DFT results

| compound | space group | system | functional | result | measured |
|---|---|---|---|---|---|
| SiP | C2/m | freestanding sheet, 1 monolayer | rev-vdW-DF2 | calculated min. direct gap 2.061 eV | bulk SiP (Cmc21): band gap = 1.71 eV |
| FeNiB<sub>2</sub> | Amm2 | - | DFT (PBE) | cell parameter a 2.996 Å; b-axis length 2.912 Å; cell length c 7.348 Å | - |